MGGAC gives ordered Hf₀.₁₂₅Zr₀.₈₇₅N (No. 187) a DOS within ~0.4 eV of E_F of 0.263 states/eV per atom.

LDA gives a neutral Cl vacancy (VCl) in RbLi₂InCl₆ (No. 148) (supercell of 30 atoms) a total spin moment m_s of the cell of 1 Bohr magnetons and a largest local magnetic moment (spin contribution) of 0.460 Bohr magnetons.

HSE06 gives Co4N (Pm-3m) a largest local magnetic moment (spin contribution) of 2.205 Bohr magnetons. Experiment gives Co4N (Pm-3m) an ordered moment of 1.48 μB (film, for Co, 300 K, XMCD).

r2SCAN gives AuCu₅Zn₂ (No. 55) a DOS within ~0.4 eV of E_F of 0.277 states/eV per atom.

PBEsol gives a neutral Ba vacancy (VBa) (site 1 of 2) in Ba₂NH (No. 160) (28-site supercell, all Δμ = 0 relative to the elemental phases) a formation energy E_f of 3.98 eV.

HSE06 predicts that the (11-20) surface of V3WAl2C2 (P3m1) (7.3 Å film) has a calculated band gap E_g of 0.00 eV.

AK13 gives Pd substituting for Al (PdAl) in rock-salt AlN (1 of 27 replaced) a calculated width of the largest electronic gap close to E_F of 3.359 eV and a calculated ε(lowest unoccupied) − ε(highest occupied) of 0.000 eV. Measurements on undoped AlN (hexagonal, P63mc) find a band gap of 6.0 eV.

r2SCAN+SOC gives Ba₂Au₃Zn₄Al (No. 115) a DOS within ~0.4 eV of E_F of 0.461 states/eV per atom.